Calculated properties

According to r²SCAN, MoRh6Si (P4/mmm) has an enthalpy of formation of -0.34 eV per atom.
At the MS-PBEl level, ZnCd3SeTe3 (Pmm2) shows an enthalpy of formation of -0.47 eV per atom.
At the PBEsol+D3(BJ) level, Al5As4Sb (Imm2) (remark: doubtful: it includes the strain energy of another functional's geometry) shows an enthalpy of formation of -0.28 eV per atom.
At the PET-OMat-S (machine-learned potential) level, Cs2CaBrClI2 (Immm) shows an enthalpy of formation of -2.00 eV per atom.
According to GGA-PBEsol, SrGaAlTeSe3 (Aem2) has an enthalpy of formation of -1.04 eV per atom.
At the PET-OMat-S (machine-learned potential) level, Na2TlPS4 (I-42m) shows an enthalpy of formation of -0.73 eV per atom.
According to rSCAN, CsRbSe (F-43m) has an enthalpy of formation of -1.21 eV per atom.
At the r²SCAN level, In4GaP5 (I-4) shows an enthalpy of formation of -0.40 eV per atom.
At the MACE-MPA-0 (machine-learned potential) level, CdGa2O4 (Imma) shows an enthalpy of formation of -1.68 eV per atom. Experimentally, CdGa2O4 (Fd-3m) has a formation enthalpy of -1356 kJ/mol (298 K, Kubaschewski's thermochemical tables).
According to GGA-PBEsol, Ga4AlAs2Sb3 (Imm2) has an enthalpy of formation of -0.19 eV per atom.
At the rVV10 level, SnPb3Se2Te2 (R3m) shows an enthalpy of formation of -0.46 eV per atom.
According to HSE, Mg2LaZn4 (I4/mmm) (remark: doubtful: it includes the strain energy of another functional's geometry) has an enthalpy of formation of -0.24 eV per atom.
According to r²SCAN, Ga3Al5 (Cmmm) has an enthalpy of formation of 0.08 eV per atom.
At the BEEF-vdW level, La6BiO12 (R-3) (remark: doubtful: it includes the strain energy of another functional's geometry) shows an enthalpy of formation of -3.00 eV per atom.
At the GGA-PBEsol level, HfW2TiO8 (Cmmm) shows an enthalpy of formation of -2.63 eV per atom.
According to MACE-MPA-0 (machine-learned potential), Hf3ZrS5Te3 (P3m1) (remark: doubtful: it includes the strain energy of another functional's geometry) has an enthalpy of formation of -1.29 eV per atom.
According to r2SCAN+D3(BJ)-ATM, Y4N2Br3Cl3 (Cm) has an enthalpy of formation of -2.40 eV per atom.
According to r²SCAN, Ba2MgAl2O6 (R-3m) has an enthalpy of formation of -2.87 eV per atom.
According to GGA-PBEsol, MgPd2 (Fd-3m) has an enthalpy of formation of -0.40 eV per atom.
According to SevenNet-0 (machine-learned potential), Mn3Si (P63/mmc) (remark: not the ground state) has an enthalpy of formation of -0.30 eV per atom. In experiments on Mn3Si (Fm-3m), the formation enthalpy is -137 kJ/mol (298 K).
According to HSE, Cs4SnPbSb4 (I222) has an enthalpy of formation of -0.41 eV per atom.
At the r2SCAN-L level, Ti2Ta2C3 (C2/m) (remark: doubtful: it includes the strain energy of another functional's geometry) shows an enthalpy of formation of -0.86 eV per atom.
At the r²SCAN level, Nb2GaC MAX phase shows an enthalpy of formation of -0.64 eV per atom.
At the rVV10 level, Hg3SSe2 (Cc) (remark: doubtful: it includes the strain energy of another functional's geometry) shows an enthalpy of formation of -0.11 eV per atom.